Simulation summary

| Crystal | Space group | System | experiment | Functional | Computed VBM–CBM gap [eV] |
|---|---|---|---|---|---|
| SrBiO2Cl | Cmcm | - | band gap = 3.5 eV (powder) | G0W0 with spin-orbit coupling | 4.92 |
| AsS₂Tl | R3̄m | - | AsS2Tl (lorandite, P21/c): band gap = 2.25 eV (single crystal, polarized optical spectroscopy) | HSE06 hybrid DFT | 0.53 |
| KRbS | Pnma | - | - | HSE06 hybrid DFT | 3.41 |
| O₉Sr₃W₂ | C2/c | - | - | r2SCAN meta-GGA | 3.31 |
| Sc₂Se₃ | Fddd | - | band gap = 2.13 eV | r2SCAN meta-GGA | 0.98 |
| Au₂HgSiTe₄ | I4̄2m | - | - | HSE06 hybrid DFT | 0.00 |
| Cs₂SiTe₄Zn | Imm2 | - | - | r²SCAN+rVV10 | 1.32 |
| Br₂FGeK | P2₁/m | - | - | HSE06 hybrid DFT | 4.29 |
| Ni₄Ta | I4/m | - | - | r2SCAN meta-GGA | 0.00 |
| Ba₂F₆Mg | Fm3̄m | - | - | HSE06 hybrid DFT | 8.72 |
| RbAu | Pnma | - | - | r2SCAN meta-GGA | 0.82 |
| AsKZn | P6₃/mmc | - | - | HSE06 with spin-orbit coupling | 1.06 |
| As₆Ca₅Ti₂ | Pbam | start: r²SCAN | - | GW (G₀W₀@r²SCAN) | 1.63 |
| ordered LuOI₀.₅Cl₀.₅ | P4mm | - | - | rev-vdW-DF2 | 2.95 |
| Ca3PbS | Pm-3m | - | - | r2SCAN meta-GGA | 0.22 |
| MgBr2 | Fd-3m | - | MgBr2 (P-3m1): band gap = 8.2 eV | HSE06 hybrid DFT | 5.63 |
| AlHS₂ | P2₁ | - | - | r2SCAN meta-GGA | 3.07 |
| Al₂C₂Ca | P3̄m1 | - | - | r2SCAN meta-GGA | 1.12 |
| ILuO₃Th | P4/nmm | - | - | DD-r²SCANH with spin-orbit coupling | 4.92 |
| BaCuSbSe₃ | Cc | - | - | HSE06 hybrid DFT | 1.50 |
| CsS₂Sb | C2/c | - | - | HSE06 hybrid DFT | 2.62 |
| GaNi₄Sr | P6̄m2 | - | - | GGA-PBEsol | 0.00 |
| NaAgBr2 | P4/mmm | - | - | HSE06 hybrid DFT | 2.37 |
| Br₄Cl₂Cs₂HgTl | I4/mmm | - | - | r²SCAN+rVV10 | 0.00 |
| O₃PbTi | R3̄c | - | - | HSE06 hybrid DFT | 2.66 |
| AuNaO₂ | Cmcm | - | - | G0W0 with spin-orbit coupling | 3.47 |
| Bi₂ILaO₄ | P4/mmm | - | - | HSE06 hybrid DFT | 2.09 |
| TlAlW2O8 | P-3m1 | - | - | HSE06 hybrid DFT | 6.10 |
| CdLiP₂Sc | P3m1 | - | - | HSE06 with spin-orbit coupling | 0.97 |
| Br₄Na₂Zn | I4̄2m | - | - | evGW0 | 7.12 |
| AlBe₂Ir | F4̄3m | - | - | r2SCAN meta-GGA | 0.00 |
| Cs₂P₂S₆ | Immm | - | - | G0W0 with spin-orbit coupling | 3.96 |